Computed values

According to DD-PBE0+SOC, SnPtS2Se2 (Imm2) has a calculated energy band gap of 1.08 eV.

At the HSE06 level, Ga2MgSe2Te2 (C2, No. 5) ((100)-plane biaxial strain: -1%) shows a calculated minimum direct band gap of 2.373 eV.

At the PET-OMat-S (machine-learned potential) level, Al6TiZr (P-6m2, No. 187) shows an enthalpy of formation of -0.36 eV atom⁻¹.

At the HSE06 level, PdRh (P-6m2, No. 187) (using the PtPd cell parameters) shows a net magnetic moment μ of 0.99 μB/atom.

At the PET-OMAD-S (machine-learned potential) level, BiCdKCl6 (P312, No. 149) shows a C44 of 5.52 GPa, a VRH Poisson's ratio of 0.339, a longitudinal acoustic velocity (polycrystalline average) of 2.477 km s⁻¹, a transverse wave speed cT in a polycrystalline solid of 1.223 km s⁻¹ and an elastic Debye temperature θD of 130.2 K.

At the PET-OMAD-S (machine-learned potential) level, GaRhIrTi (I-4m2, No. 119) (remark: without LO-TO splitting) shows a highest optical phonon frequency at Γ of 251 1/cm.

According to HISS, Cu2SbPS8 (C2, No. 5) (remark: doubtful: it includes the strain energy of another functional's geometry) has an excess enthalpy over a mechanical mixture of P-1 CuPS4 and P-1 CuSbS4 of -1.291 meV/atom.

At the mBEEF level, CdCa2I6 (P-31m, No. 162) (remark: doubtful: it includes the strain energy of another functional's geometry) shows an enthalpy of formation of -1.53 eV atom⁻¹.

At the r²SCAN level, InAl3As3Bi (P3m1, No. 156) (remark: without LO-TO splitting) shows a highest optical phonon frequency at Γ of 372 1/cm.

At the LDA (VWN) level, SrLaInSn (F-43m) shows a mean density of states in a window of roughly ±0.2 eV centred on EF of 0.721 states/eV per atom and a Fermi-surface average of vF of 5.332 10⁵ m/s.

At the r²SCAN level, Al4SrS7 (C2/c, No. 15) (ε_[010] = -2%, uniaxial) shows a d_max from Sr to its first coordination shell of 3.369 Å and an average transverse strain of 0.401 %.

At the rSCAN level, MgZr2ScN (P4/mmm, No. 123) (biaxially strained by +2.4% in the (001) plane, cell otherwise fixed) shows a mean density of states in a window of roughly ±0.2 eV centred on EF of 0.479 states/eV per atom, a total energy per atom referenced to zero strain of 19.25 meV/atom and a direction-averaged in-plane stress σip (positive for tension) of 6.761 GPa.

According to r²SCAN, AuAgCl6 (R-3) (-1.5% biaxial strain in the (0001) plane) has a total energy per atom referenced to zero strain of 0.789 meV/atom and a direction-averaged in-plane stress σip (positive for tension) of -0.369 GPa.

According to r²SCAN, B19 PtTi (Pmma, No. 51) (ε_[001] = +4.5%, uniaxial) has an average volume per atom of 15.8 A^3/atom. In experiments on unstrained PtTi (Pm-3m), the volume is 16.26 Å³/atom (diffraction).

At the HSE06 level, Zr5Sc (P-62m, No. 189) shows a mean density of states in a window of roughly ±0.2 eV centred on EF of 0.486 states/eV per atom, a modulus of rigidity (Hill average) of 55.62 GPa, an isotropic Young's modulus in the Voigt–Reuss–Hill (VRH) scheme of 138.8 GPa, a C11 of 168.1 GPa, a C12 of 50.93 GPa and a C13 of 54.14 GPa.

According to PBEsol, Ga4P3Sb (R3m, No. 160) has a lowest Γ-point phonon frequency excluding acoustic modes (imaginary reported as negative) of 43.74 1/cm, a lattice thermal conductivity at 300 K, averaged over x, y and z of 20.52 W/(m K), a κ_lat ⊥ c at 300 K of 24.85 W/(m K) and a lattice thermal conductivity (κxx + κyy + κzz)/3 at 300 K with one isotope per element of 21.25 W/(m K).